Simulation summary

Within DFT (PBEsol), tetragonal AuCu5Al2 (I4/mmm) (remark: without LO-TO splitting) is found to have an ω_max(Γ) of 313 1/cm. orthorhombic SrMg2Ti2O7 (Imm2) was studied in r2SCAN meta-GGA, where its computed minimum vertical band gap equals 3.381 eV. Within r2SCAN meta-GGA, trigonal W3VSi2C6 (P3m1) (under 2.5 GPa pressure) (remark: without LO-TO splitting) is found to have an ω_max(Γ) of 784 1/cm. delafossite PtCoO2 was studied in DFT (PBEsol), where its volume per atom equals 10.1 Å³/atom. orthorhombic TiPdGe (Pnma) was studied in DFT-LDA, where its average DOS within approximately ±0.4 eV of the Fermi level equals 0.450 states/eV per atom. Within r2SCAN meta-GGA, Hf2RuRh (P4/mmm) is found to have a volume per atom of 17.0 Å³/atom. CsPbBr3 (R-3c) (+3% biaxial strain in the (0001) plane) was studied in r2SCAN meta-GGA, where its energy difference ΔE with respect to the unstrained lattice equals 6.820 meV per atom and its mean in-plane stress σ_∥ (positive = tensile) equals 0.897 GPa. Within PET-OMAD-S+D3(BJ) (machine-learned potential), monoclinic InAsS3 (C2/m) is found to have a ΔE_f of -0.39 eV per atom. Within MACE-MPA-0 (machine-learned potential), NiAs-type niobium monosulfide (-2% uniaxial strain parallel to [1-100]) (remark: without LO-TO splitting) is found to have an ω_max(Γ) of 383 1/cm. Within r2SCAN meta-GGA, orthorhombic TiW2Sn (Ama2) is found to have an average DOS within approximately ±0.2 eV of the Fermi level of 0.368 states/eV per atom. W2C (P-31m) was studied in rSCAN, where its volume per atom equals 12.5 Å³/atom. SO3 (P21/c) (+3% shear strain between [001] and [010]) was studied in rVV10, where its softest optical mode frequency at q = 0 (negative if unstable) equals 46.06 1/cm. orthorhombic ScMo2B4 (Immm) was studied in DFT (PBEsol), where its softest optical mode frequency at q = 0 (negative if unstable) equals 193.4 1/cm, its electron-phonon interaction constant lambda equals 0.396 and its conduction-electron mean free path at 300 K equals 9.519 nm. tetragonal Pb2Fe2OS2F2 (I4/mmm) (-3% (001) biaxial strain) was studied in DFT-LDA, where its net magnetization equals 0.75 Bohr magnetons per atom. Within HSE06 hybrid DFT, tetragonal CaCu4Zn2 (I4/mmm) is found to have a volume per atom of 15.4 Å³/atom. In experiments on Gd2O2S (P-3m1), the formation enthalpy is -1744 kJ/mol (powder, average of compiled experimental values). Within DFT (PBEsol), hexagonal Gd2O2S (P-3m1) is found to have a ΔE_f of -3.23 eV per atom. trigonal In6PSb5 (P3m1) was studied in r2SCAN meta-GGA, where its softest optical mode frequency at q = 0 (negative if unstable) equals 23.70 1/cm, its orientation-averaged phonon thermal conductivity at 300 K equals 8.896 W/(m K), its κ_lat ⊥ c at 300 K equals 9.513 W/(m K) and its isotropic average of the lattice thermal conductivity tensor at 300 K in the absence of isotopic disorder equals 8.933 W/(m K). Within DFT (PBEsol), cubic Li2IrSb (F-43m) is found to have a softest optical mode frequency at q = 0 (negative if unstable) of 149.7 1/cm, an electron-phonon interaction constant lambda of 0.635 and a conduction-electron mean free path at 300 K of 5.639 nm. hexagonal MgScGa (P63/mmc) was studied in r2SCAN meta-GGA, where its computed band-gap energy equals 0.00 eV. CdI2-type silicon disulfide (uniaxial strain ∥ [11-20]: +1%, transverse dimensions constant) was studied in optB88-vdW, where its softest optical mode frequency at q = 0 (negative if unstable) equals 223.1 1/cm. Within r2SCAN meta-GGA, HfV3P2 (I4mm) (-0.75% biaxial strain in the (110) plane) is found to have an average DOS within approximately ±0.2 eV of the Fermi level of 0.706 states/eV per atom, an energy difference ΔE with respect to the unstrained lattice of 2.332 meV per atom and a mean in-plane stress σ_∥ (positive = tensile) of -3.634 GPa. MgCdZn2Se2S2 (C2) was studied in DFT-LDA, where its computed minimum vertical band gap equals 1.396 eV. TiMoGeC3 (P3m1) (+0.8% biaxial strain in the (0001) plane) was studied in DFT (PBEsol), where its average DOS within approximately ±0.4 eV of the Fermi level equals 0.198 states/eV per atom, its energy difference ΔE with respect to the unstrained lattice equals 1.846 meV per atom and its mean in-plane stress σ_∥ (positive = tensile) equals 2.852 GPa. In the lab, BaMn2Sb2 (I4/mmm) shows an ordered moment of 3.83 μB (for Mn, at 6 K, by neutron diffraction, on a single crystal). BaMn2Sb2 (Fmmm) was studied in r2SCAN meta-GGA (remark: doubtful: it relaxed to a cell whose proportions differ from the given one's by over 8%), where its average DOS within approximately ±0.4 eV of the Fermi level equals 0.562 states/eV per atom, its spin polarization near the Fermi level equals -42.00 % and its largest on-site spin moment equals 4.266 μB. tetragonal cesium orthovanadate (I-42m) was studied in r2SCANh, where its computed band-gap energy equals 4.37 eV. hexagonal MnAl5 (P-62m) was studied in PET-OMat-S (machine-learned potential), where its elastic tensor component C44 equals 56.50 GPa, its ν_VRH equals 0.250, its polycrystalline longitudinal sound velocity equals 7.244 km/s, its shear sound speed (polycrystalline) equals 4.183 km/s and its Debye temperature from elastic constants equals 567.7 K. tetragonal CsZnTlF4 (I4mm) (uniaxial strain ∥ [001]: +3%, transverse dimensions constant) was studied in HSE06+BSE, where its E_b^exc of the direct-exciton ground state equals 1.004 eV, its lowest bright exciton energy equals 4.763 eV and its index of refraction at 589 nm (excitons included) equals 1.814. Within GFN1-xTB (tight binding), Pd7Cd (Fm-3m) (+2.4% uniaxial strain along [110]) (remark: without LO-TO splitting) is found to have an ω_max(Γ) of 189 1/cm. Measurements on unstrained Pb3O4 (P42/mbc) find a static permittivity of 17.8. Within DFT (PBEsol), orthorhombic lead(II,IV) oxide (Pbam) (-0.75% (100) biaxial strain) is found to have a static dielectric constant ε_0 of 26.3. Within MACE-MPA-0 (machine-learned potential), monoclinic HgBiOSe (C2) (remark: doubtful; without LO-TO splitting) is found to have an ω_max(Γ) of 442 1/cm. trigonal HfCrC (P3m1) was studied in HSE12, where its net magnetization equals 0.67 Bohr magnetons per atom. Measurements on unstrained In (I4/mmm) find a band gap of 0 eV (a metal, no gap). tetragonal indium (I4/mmm) (+3% (100) biaxial strain) was studied in r2SCAN meta-GGA, where its computed band-gap energy equals 0.00 eV.